| formula | symmetry | system | lab value | theory | result |
|---|---|---|---|---|---|
| Ruddlesden-Popper O₄SnSr₂ | I4/mmm | valence-band holes | - | r2SCAN + SOC | (S²σ/τ)_max at T = 300 K 14 ×10¹⁰ W/(m K² s); (S²σ/τ)_max at T = 600 K 23 ×10¹⁰ W/(m K² s); (S²σ/τ)_max at T = 900 K 28 ×10¹⁰ W/(m K² s) |
| WC-type NbN | P-6m2 | holes | - | HSE06 + SOC | Seebeck coefficient at 900 K and a carrier concentration of 1e+18 cm⁻³ 48 uV/K; Seebeck coefficient at 900 K and a carrier concentration of 1e+19 cm⁻³ 50 uV/K; Seebeck coefficient at 900 K and a carrier concentration of 1e+20 cm⁻³ 68 uV/K; Seebeck coefficient at 900 K and a carrier concentration of 1e+21 cm⁻³ 97 uV/K |
| Ag₂O₃S | P2₁/c | - | volume = 14.69 Å³/atom (diffraction) | DFT-r2SCAN | cell volume per atom 14.7 A^3/atom |
| TmPd2Si2 | I4/mmm | - | - | DFT-r2SCAN | high-frequency edge of the phonon DOS 479 cm^-1; average phonon wavenumber 193 cm^-1; Θ_D from the first moment of the phonon DOS 370 K; largest frequency gap in the phonon band structure 124 cm^-1; ZPE 35.9 meV atom⁻¹; heat capacity per unit mass at constant volume and 298 K 0.260 J g⁻¹ K⁻¹ |